First-principles data

Calculations on InGaO3 (No. 12) (at 4 GPa) with DFT (r2SCAN) yield a unit-cell parameter a of 11.13 Å, a lattice parameter b of 3.113 Å, a unit-cell parameter c of 6.684 Å, a ρ_calc of 6.867 g/cc, a mean nearest-neighbor separation of 1.957 Å and a d_min(O–first shell) of 1.825 Å. With rev-vdW-DF2, we obtain for ordered W0.25Mo0.75Se1.25Te0.75 (No. 156) (at 2 GPa) a unit-cell parameter a of 3.363 Å, a unit-cell parameter c of 26.11 Å, a ρ_calc of 8.109 g/cc, a mean nearest-neighbor separation of 2.586 Å, a d_min(Mo–first shell) of 2.538 Å and a maximum first-shell Mo–neighbour separation r_max of 2.710 Å. Calculations on Co2GeSi (P21) (+1.5% uniaxial strain along [100]) with DFT (r2SCAN) yield a unit-cell parameter a of 4.544 Å, a lattice parameter b of 4.458 Å, a unit-cell parameter c of 4.470 Å, a ρ_calc of 8.017 g/cc, a mean nearest-neighbor separation of 2.319 Å and a d_min(Ge–first shell) of 2.354 Å. With DFT (PBEsol), we obtain for HfZrTiN3 (No. 156) a unit-cell parameter a of 3.136 Å, a unit-cell parameter c of 7.639 Å, a ρ_calc of 9.177 g/cc, a mean nearest-neighbor separation of 2.191 Å, a d_min(N–first shell) of 2.140 Å and a maximum first-shell N–neighbour separation r_max of 2.283 Å. Calculations on MgZn2O3 (No. 156) (-2% uniaxial strain along [1-100]) with DFT (PBEsol) yield a unit-cell parameter a of 3.215 Å, a unit-cell parameter c of 15.59 Å, a ρ_calc of 4.765 g/cc, a mean nearest-neighbor separation of 1.968 Å, a d_min(Mg–first shell) of 1.956 Å and a maximum first-shell Mg–neighbour separation r_max of 1.983 Å. With PBE+D3(BJ), we obtain for MoReTe4 (No. 187) (at 3 GPa) a unit-cell parameter a of 3.436 Å, a unit-cell parameter c of 13.18 Å, a ρ_calc of 9.771 g/cc and a mean nearest-neighbor separation of 2.688 Å. Calculations on LiAlW2O8 (P2) (-2.25% biaxial strain in the (100) plane) with DFT (PBE) yield a unit-cell parameter a of 4.665 Å, a lattice parameter b of 5.527 Å, a unit-cell parameter c of 4.788 Å, a ρ_calc of 7.123 g/cc, a mean nearest-neighbor separation of 1.865 Å and a d_min(O–first shell) of 1.811 Å. Calculations on VW2CN2 (No. 8) (-3% biaxial strain in the (010) plane) with DFT (PBEsol) yield a unit-cell parameter a of 7.172 Å, a lattice parameter b of 2.893 Å, a unit-cell parameter c of 5.453 Å, a ρ_calc of 13.78 g/cc, a mean nearest-neighbor separation of 2.071 Å and a d_min(C–first shell) of 2.075 Å. Calculations on perovskite RbMnF3 with DFT (PBEsol) yield a unit-cell parameter a of 4.207 Å, a ρ_calc of 4.402 g/cc and a mean nearest-neighbor separation of 2.278 Å. Measurements on RbMnF3 (Pm-3m) find a = 4.24 Å (cubic perovskite, 300 K, X-ray diffraction) and a density of 4.3 g/cm³ (298 K, X-ray density). Calculations on Pt6ZnSn (No. 123) (-1.2% uniaxial strain along [001]) with DFT (PBE) yield a unit-cell parameter a of 5.674 Å, a unit-cell parameter c of 3.949 Å, a ρ_calc of 17.69 g/cc, a mean nearest-neighbor separation of 2.796 Å, a d_min(Sn–first shell) of 2.837 Å and a maximum first-shell Sn–neighbour separation r_max of 2.844 Å. Calculations on La2RuAlO6 (I4/m) with DFT (PBEsol) yield a unit-cell parameter a of 5.412 Å, a unit-cell parameter c of 7.809 Å, a ρ_calc of 7.286 g/cc, a mean nearest-neighbor separation of 2.015 Å, a d_min(Ru–first shell) of 2.016 Å and a maximum first-shell Ru–neighbour separation r_max of 2.026 Å. With DFT (PBE), we obtain for TiV2NbO8 (No. 12) (+1.6% biaxial strain in the (010) plane) a unit-cell parameter a of 9.497 Å, a lattice parameter b of 5.870 Å, a unit-cell parameter c of 4.749 Å, a ρ_calc of 4.650 g/cc, a mean nearest-neighbor separation of 1.963 Å and a d_min(O–first shell) of 1.955 Å. Calculations on Sn4SiC3 (Pmm2) (at 1.5 GPa) with rVV10 yield a unit-cell parameter a of 3.010 Å, a lattice parameter b of 3.525 Å, a unit-cell parameter c of 14.34 Å, a ρ_calc of 5.880 g/cc, a mean nearest-neighbor separation of 2.230 Å and a d_min(Sn–first shell) of 2.119 Å. With DFT (PBEsol), we obtain for hcp Zn (P63/mmc) (-1% uniaxial strain along [0001]) a unit-cell parameter a of 2.613 Å, a unit-cell parameter c of 4.749 Å, a ρ_calc of 7.735 g/cc, a mean nearest-neighbor separation of 2.613 Å, a d_min(Zn–first shell) of 2.613 Å and a maximum first-shell Zn–neighbour separation r_max of 2.813 Å. Measurements on unstrained Zn (P63/mmc) find a = 2.665, c = 4.947 Å (293 K) and a density of 7.134 g/cm³ (near STP). Calculations on RuCo2NiSi8 (No. 10) (-1.2% biaxial strain in the (100) plane) with DFT (PBE) yield a unit-cell parameter a of 6.774 Å, a lattice parameter b of 3.785 Å, a unit-cell parameter c of 6.634 Å, a ρ_calc of 5.200 g/cc, a mean nearest-neighbor separation of 2.320 Å and a d_min(Co–first shell) of 2.281 Å. Calculations on NiWO4 (P2/c) (spins ferromagnetic) with DFT (r2SCAN) yield a unit-cell parameter a of 4.586 Å, a lattice parameter b of 5.663 Å, a unit-cell parameter c of 4.920 Å, a ρ_calc of 7.967 g/cc, a mean nearest-neighbor separation of 1.883 Å and a β (conventional cell) of 90.06 °. When NiWO4 (P2/c) is measured, a = 4.599, b = 5.664, c = 4.91 Å (powder X-ray diffraction, on the paper's own axes).